Calculated properties

MACE-MPA-0 (machine-learned potential) predicts that CsNbO3 (#221) has a cell volume per atom of 15 Å3/atom. Experiment gives CsNbO3 (P21/c) a volume of 18.67 Å³/atom (diffraction).
DFT-r2SCAN gives CaPt (#198) a formation energy of -0.8 eV/atom.
DFT-PBE gives KCaCO3F (#187) an εs of 9.
DFT-PBEsol gives PtPdNi2Si4 (#6) (biaxially strained by +0.8% in the (001) plane) a DOS near EF (about ±0.2 eV) of 0.254 states/eV per atom, a strain energy of 1.539 meV/atom and an average in-plane stress (tensile positive) of 2.245 GPa.
DFT-PBEsol predicts that KLuS2 (#166) (biaxially strained by -3% in the (10-10) plane) has a computed bandgap of 1.9 eV. As measured, KLuS2 (R-3m) has an optical gap of 4.03 eV (at room temperature, by photoluminescence excitation, on Eu-doped single-crystalline platelets).
PBE+D3(BJ) predicts that MoReS4 (#6) (+0.5% uniaxial strain parallel to [100]) has a DOS near EF (about ±0.2 eV) of 0.469 states/eV per atom, a strain energy of 0.157 meV/atom and a uniaxial stress σ (positive in tension) of 0.718 GPa.
LAK predicts that HgBe4Te5 (#82) has an average electron effective mass of 1.34 m_e.
EAM (force field) gives hcp Re (P63/mmc) (-0.75% biaxial strain in the (0001) plane) a cell volume per atom of 15 Å3/atom. In the lab, unstrained Re (P63/mmc) shows a volume of 14.71 Å³/atom (diffraction).
HSEsol gives Cu4Mg4AsP3 (#215) a computed minimum direct energy gap of 1.214 eV.
DFT-PBE predicts that MgO (#225) (biaxially strained by +1.6% in the (111) plane) has a strain energy of 5.312 meV/atom and an average in-plane stress (tensile positive) of 5.707 GPa.
DFT-PBE gives Al2S3 (R-3) a cell volume per atom of 18 Å3/atom.
DFT (LDA) predicts that MnP-type NiSi (Pnma) (-1.5% biaxial strain in the (001) plane) has a DOS near EF (about ±0.2 eV) of 0.268 states/eV per atom.
DFT-r2SCAN predicts that AuTe2I (#51) (biaxially strained by -1.5% in the (010) plane) (remark: doubtful) has a DOS near EF (about ±0.2 eV) of 0.104 states/eV per atom.
DFT-PBEsol predicts that HfSnO4 (#65) (biaxially strained by -1.5% in the (001) plane) has a min. optical phonon freq. at Γ (imag. as negative) of 97.93 cm-1 and an average high-frequency dielectric constant of 4.509.
PBE+U predicts that Sr2LaMn3O9 (C2/m) has a lattice constant a of 9.537 Å, a b lattice parameter of 5.501 Å, a length of lattice vector c of 13.54 Å and a conventional unit-cell parameter β of 90.70 °.
HSE06@PBE predicts that YGaO3 (#12) has a computed bandgap of 5.1 eV.